Simulation summary

With PET-OMAD-S+D3(BJ) (machine-learned potential), we obtain for ordered W₀.₅Mo₀.₅S₁.₇₅Te₀.₂₅ (space group P3m1) (under biaxial strain of +2.25% in the (0001) plane) a volume of 17.7 Å³ per atom.
With DFT-PBEsol, we obtain for CdTiPAs (space group R3m) (under biaxial strain of +2% in the (0001) plane) a strain normal to the (0001) plane of -3.111 %.
With DFT-PBEsol, we obtain for In₂AlAs₃ (space group Cc) (under biaxial strain of -2% in the (010) plane) a volume of 25.6 Å³ per atom.
Calculations on HfGeSi₄N₈ (space group R3m) with DFT-PBE yield a calculated band gap of 1.62 eV.
Calculations on Ba2GaTaO6 (space group P4/mmm) with PBE+rVV10L yield a calculated smallest direct gap of 1.705 eV.
Calculations on PbZrS₃ (space group R3m) with optB88-vdW yield a formation energy of -1.27 eV per atom.
With DFT-HSE06, we obtain for ordered In₀.₂Al₀.₈P (space group R3m) a calculated band gap of 1.80 eV.
With r²SCAN+D4, we obtain for CsSe₂O₆ (space group Fd-3m) a formation energy of -0.77 eV per atom.
Calculations on zircon-type BVO (pressurized to 6 GPa) with DFT-PBEsol yield a lowest optical phonon at the zone centre (negative if imaginary) of -45.20 cm⁻¹, a mean electronic relative permittivity of 5.998, a long-wavelength refractive index (mean over directions) of 2.449 and a birefringence (extraordinary less ordinary index) of 0.372. In experiments on BiVO4 (phase not stated) at ambient pressure, the refractive index is 2.45 (single crystal, at 670 nm, mean refractive index).
With PET-MAD-S 1.6 (machine-learned potential), we obtain for TaVNb₂O₁₀ (space group Cm) (pressurized to 10 GPa) a volume of 11.6 Å³ per atom.
With GW (G0W0@PBE), we obtain for ordered Ge₀.₅Si₀.₅O₂ (space group Cmmm) (+1.6% biaxial strain parallel to (001), zero out-of-plane strain) a calculated smallest direct gap of 4.622 eV.
With DFT-r2SCAN, we obtain for RuTiS₄ (space group Cmmm) a density of states within about 0.2 eV of the Fermi level of 0.553 states/eV per atom.
With PET-OMAD-S (machine-learned potential), we obtain for lead (Pb) (space group Fm-3m) (pressurized to 2 GPa) a volume of 28.7 Å³ per atom. When Pb (Fm-3m) at ambient pressure is measured, the volume is 30.32 Å³/atom (diffraction).
With DFT-r2SCAN, we obtain for HgGeMgO3 (space group Pmm2) (at 12 GPa) a volume of 11.7 Å³ per atom.
Calculations on HfWC₂ (space group R-3m) with LDA (VWN) yield a density of states within about 0.2 eV of the Fermi level of 0.274 states/eV per atom and a mean Fermi velocity of 6.217 10⁵ m/s.
With DFT-PBE, we obtain for copper gallium sulfide (CuGaS₂) (space group I-42d) (in the unit cell of CuGaSe₂) a mean distance to the nearest neighbour of 2.441 Å and a mean distance from the S site to its 4 nearest neighbours of 2.447 Å.
Calculations on YLuO₃ (space group P6₃/mmc) (-1.2% uniaxial deformation along [0001]) with MACE-MPA-0 (machine-learned potential) yield a volume of 14.7 Å³ per atom.
Calculations on ordered W₀.₅Mo₀.₅PI (space group Pmc2₁) (under biaxial strain of -4.5% in the (010) plane) with DFT-r2SCAN yield a density of states within about 0.4 eV of the Fermi level of 0.525 states/eV per atom.
Calculations on ordered Hf₀.₇₅Ti₀.₂₅N (space group Pm-3m) with DFT-PBE yield a Poisson's ratio (Hill average) of 0.245, a longitudinal speed of sound in a polycrystal of 6.442 km/s, a transverse speed of sound in a polycrystal of 3.743 km/s and an elastic Debye temperature of 551.2 K.
Calculations on Cd₃Bi₂S₂Cl₈ (space group C2/m) with r²SCAN+D3(BJ) yield a volume of 26.0 Å³ per atom.
With PBE0, we obtain for 4H-germanium (-4.5% biaxial strain parallel to (0001), zero out-of-plane strain) a calculated band gap of 1.28 eV.
With r²SCAN+D3(BJ), we obtain for Au₈S (space group F-43m) a calculated band gap of 0.00 eV.
Calculations on a 2D slab of HfSnS₂Se₂ (in-plane uniaxial ε = +2%, ⊥ shortest lattice translation) with DFT-HSE06 yield a calculated band gap of 0.48 eV.
Calculations on SnGe3Te4 (space group R-3m) (+2.4% biaxial strain in the (10-10) plane) with DFT-PBEsol yield a strain normal to the (10-10) plane of -1.730 %.
With DFT (LDA), we obtain for ScZr₂C₃ (space group I4/mmm) (under biaxial strain of +1.5% in the (110) plane) a lattice constant a of 3.278 Å, a lattice constant c of 14.04 Å, a density of 5.799 g/cm³, a mean distance to the nearest neighbour of 2.293 Å, a shortest distance from Zr to its first shell of neighbours of 2.293 Å and a longest distance from Zr to its first shell of neighbours of 2.346 Å.
Calculations on Fe₅NiO₈ (space group R-3m) (under biaxial strain of -0.5% in the (0001) plane) with DFT-PBE (remark: not the ground state) yield a spin polarisation near the Fermi level of -16.94 % and a mean in-plane stress, positive in tension of 10.98 GPa.
Calculations on GeSi₂O₆ (space group C2) (under biaxial strain of -1% in the (001) plane) with PET-MAD-S 1.6 (machine-learned potential) yield an energy relative to the unstrained cell of 0.710 meV/atom and a mean in-plane stress, positive in tension of -0.873 GPa.
Calculations on GaBSb₂ (space group P-6m2) with r²SCAN+rVV10 yield a density of 4.818 g/cm³, a mean distance to the nearest neighbour of 2.368 Å, a lattice constant a of 4.101 Å, a lattice constant c of 7.667 Å and a mean distance from the Sb site to its 3 nearest neighbours of 2.368 Å.
With DFT-PBE, we obtain for manganese antimonide (MnSb) (space group Cmcm) a calculated band gap of 0.00 eV.
Calculations on NiCu₂Al (space group P2/m) (under biaxial strain of -0.5% in the (001) plane) with DFT-PBE (remark: doubtful) yield a mean in-plane stress, positive in tension of -1.597 GPa.
With DFT-PBE, we obtain for hexagonal gallium nitride (+2% uniaxial deformation along [1-100]) a mean transverse strain of -0.446 %.
With DFT-PBEsol, we obtain for Zr₂W₃N₅ (space group R-3m) (pressurized to 20 GPa) a calculated band gap of 0.00 eV.